compound  space group  case  method  remark  volume per atom [Å3/atom]  experiment
SrHfRu2Ge2  #31  -  DFT-PBE  -  19.5  -
Mn6AuAlC2  #123  -  MACE-MPA-0 (machine-learned potential)  -  11.9  -
BiSb3Se2Te4  R3m  -  PET-MAD-S 1.6+D3(BJ) (machine-learned potential)  -  31.3  -
Sr4Fe4O11  #65  -1% [001] uniaxial strain  MACE-MPA-0 (machine-learned potential)  -  12.7  unstrained Sr4Fe4O11 (Cmmm): volume 12.17 Å³/atom (diffraction)
TiSiC2  #156  -  MACE-MPA-0 (machine-learned potential)  -  11.9  -
GeTi3O8  #149  -3% [0001] uniaxial strain  DFT-PBEsol  -  22.9  -
orthorhombic Mo2C  -  (001) biaxial strain, ε = +3%  MACE-MPA-0 (machine-learned potential)  -  12.8  -
LiCuAg6O4  #5  (010) biaxial strain, ε = -2%  MACE-MPA-0+D3(BJ) (machine-learned potential)  doubtful  13.9  -
ordered MgSe0.75S0.25  #215  -  PET-OMat-S (machine-learned potential)  -  26.0  -
Mg3CuO4  #221  -  SevenNet-0 (machine-learned potential)  -  9.6  -
ordered AlSe0.5S0.5  #160  -  PET-OMat-S+D3(BJ) (machine-learned potential)  -  22.9  -
InGaNAs  P3m1  -1.2% uniaxial strain along [11-20]  MACE-MPA-0 (machine-learned potential)  -  19.7  -
PbZrO3  Amm2  -  PET-MAD-S 1.6 (machine-learned potential)  -  14.6  volume 14.36 Å³/atom (diffraction)
Bi2Te3  #166  (0001) biaxial strain, ε = +0.75%  DFT (LDA)  -  33.4  unstrained Bi2Te3 (R-3m): volume 33.87 Å³/atom (diffraction)
K2CuAs  #63  under 1.5 GPa  DFT-PBE  -  27.1  -
Fe9PtPdNi  Amm2  -4.5% biaxial strain in the (100) plane  EAM (force field)  -  11.7  -